First-principles data

At the MACE-MPA-0 (machine-learned potential) level, cubic FeBaO3 (-0.5% biaxial strain in the (001) plane) shows a volume of 13.0 Å³ per atom. Measurements on unstrained FeBaO3 (R3m) find a volume of 13.08 Å³/atom (293 K, diffraction).
At the PET-OMAD-S (machine-learned potential) level, rock-salt indium nitride in Fm-3m (started as rocksalt) shows a volume of 12.6 Å³ per atom. Experimentally, InN (P63mc) has a volume of 15.39 Å³/atom (diffraction).
According to GGA-PBE, fcc copper has a volume of 12.0 Å³ per atom. Experiment gives it a volume of 11.49 Å³/atom (180 K, diffraction).
At the PET-OMAD-S (machine-learned potential) level, ordered In0.5Al0.5P0.5As0.5 in P3m1 (-0.8% biaxial strain in the (0001) plane) shows a volume of 23.8 Å³ per atom.
At the GGA-PBE level, the lanthanum zinc tin carbide La6ZnSnC2 in P4/mmm shows a volume of 28.5 Å³ per atom.
At the GGA-PBE level, the scandium silver oxide ScAgO3 in P63cm shows a volume of 12.7 Å³ per atom.
At the MACE-MPA-0+D3(BJ) (machine-learned potential) level, the titanium tin sulfide TiSnS4 in P3m1 (at 2 GPa) shows a volume of 19.8 Å³ per atom.
At the GFN1-xTB (tight binding) level, B2NP in P3m1 (at 2 GPa) shows a volume of 9.6 Å³ per atom.
At the rigid-ion Morse (force field) level, zirconium silicate in P2/c (at 6 GPa) (remark: doubtful: it relaxed to a cell whose proportions differ from the given one's by over 8%) shows a volume of 11.5 Å³ per atom. In experiments on ZrSiO4 (I41/amd) at ambient pressure, the volume is 10.90 Å³/atom (diffraction).
At the SevenNet-l3i5 (machine-learned potential) level, Ni2Cu2N in P4/mmm (+1.6% uniaxial strain along [110]) shows a volume of 10.9 Å³ per atom.
At the r²SCAN level, delafossite CuTaN2 in R-3m (-1.6% biaxial strain in the (10-10) plane) shows a volume of 12.1 Å³ per atom. Measurements on unstrained CuTaN2 (R-3m) find a volume of 12.38 Å³/atom (293 K, diffraction).
At the r²SCAN+rVV10 level, Mo3WS8 in Imm2 shows a volume of 18.1 Å³ per atom.
According to MACE-MPA-0 (machine-learned potential), Co2Ni3Cu2 in R3m (-2% biaxial strain in the (0001) plane) has a volume of 10.9 Å³ per atom.
At the PET-OMAD-S (machine-learned potential) level, ordered AgAsS1.5Te0.5Se in Cm shows a volume of 25.2 Å³ per atom.
At the PET-OMAD-S (machine-learned potential) level, the gallium yttrium nitride GaY3N4 in P3m1 (remark: doubtful: it relaxed to a cell whose proportions differ from the given one's by over 8%) shows a volume of 15.8 Å³ per atom.
At the PET-MAD-S 1.6+D3(BJ) (machine-learned potential) level, stannite CZTSe (+0.8% uniaxial strain along [100]) shows a volume of 22.8 Å³ per atom. When unstrained Cu2ZnSnSe4 (I-42m) is measured, the volume is 22.93 Å³/atom (diffraction).
At the LDA level, YScIn2N4 in P2/m shows a volume of 12.4 Å³ per atom.
At the r²SCAN+rVV10 level, α-CsCl in Pm-3m shows a volume of 34.2 Å³ per atom. As measured, CsCl (Pm-3m) has a volume of 34.84 Å³/atom (diffraction).
According to PET-OMat-S (machine-learned potential), the titanium molybdenum nitride Ti3MoN2 in C2221 has a volume of 12.5 Å³ per atom.
According to GFN1-xTB (tight binding), ordered PbS0.25Se0.5Te0.25 in R3m (+0.5% biaxial strain in the (0001) plane) has a volume of 26.3 Å³ per atom.
At the GGA-PBE level, WTi3Si3Ge in Pm shows a volume of 15.2 Å³ per atom.
At the r²SCAN level, the yttrium aluminum nitride YAl4N5 in I4/mmm shows a volume of 9.9 Å³ per atom.
At the PET-OMAD-S+D3(BJ) (machine-learned potential) level, In2PBr in R3m shows a volume of 29.9 Å³ per atom.
At the r²SCAN level, Al2AsSb in P3m1 shows a volume of 26.1 Å³ per atom.
At the PET-MAD-S 1.6 (machine-learned potential) level, ZnGeCS in Pmm2 shows a volume of 15.5 Å³ per atom.
According to PET-MAD-S 1.6 (machine-learned potential), copper indium diselenide in P3m1 (-1% biaxial strain in the (0001) plane) has a volume of 24.2 Å³ per atom. As measured, unstrained CuInSe2 (I-42d) has a volume of 24.29 Å³/atom (diffraction).
At the GGA-PBE level, the strontium manganese fluoride SrMnF4 in I4/mcm shows a volume of 15.2 Å³ per atom.
At the PET-OMat-S (machine-learned potential) level, ordered In0.25Al0.75P0.5As0.5 in I212121 shows a volume of 23.4 Å³ per atom.
According to GGA-PBEsol, the barium lead tin oxide Ba2PbSnO6 in Fm-3m (at 6 GPa) has a volume of 14.3 Å³ per atom.
At the GGA-PBEsol level, the barium lanthanum tantalum oxide Ba2LaTaO6 in Pmm2 (at 8 GPa) shows a volume of 15.8 Å³ per atom.
According to vdW-DF-C09, the strontium hafnium tantalum oxide Sr2HfTaO6 in C2/m has a volume of 13.3 Å³ per atom.
According to revPBE, InGaAsSb in R3m has a volume of 31.4 Å³ per atom.